First-principles data

* cubic La3LiN (Pm-3m): r²SCAN+rVV10 (remark: the magnetic order is undecided) highest magnetic moment on any atom 0.05 μB, magnetization 0.02 T, magnitude of the spin polarization at the Fermi level 5 %
* Mg2AlGeAs3Te (P21): HSE06 atomic volume 26 Å³ per atom
* hexagonal Sn5Nb16C12 (0001) surface (P-6m2): r²SCAN+rVV10 γ_surf 0.6 J/m²
* hexagonal VBe3N3 (P-6m2): r2SCAN calculated density 3.94 g cm⁻³, formation energy ΔEcp relative to the most competing phases 38 meV/atom, cohesive energy 5.55 eV atom⁻¹
* rhombohedral Mg45Ca3N32 (R3): r²SCANh calculated density 2.75 g cm⁻³
* orthorhombic Ni2B (Fddd): r2SCAN atomic volume 9 Å³ per atom; vs lab value: Ni2B (I4/mcm): volume = 8.82 Å³/atom (diffraction)
* RuP4O11 (P-1): r²SCAN+rVV10 formation energy per atom -2.0 eV atom⁻¹
* monoclinic Sr2AsO4Cl (P2_1/c): HSE06 HSE06 minimum same-k energy spacing from the lowest conduction band to the next near the conduction band minimum (up to 5 eV) 1.33 eV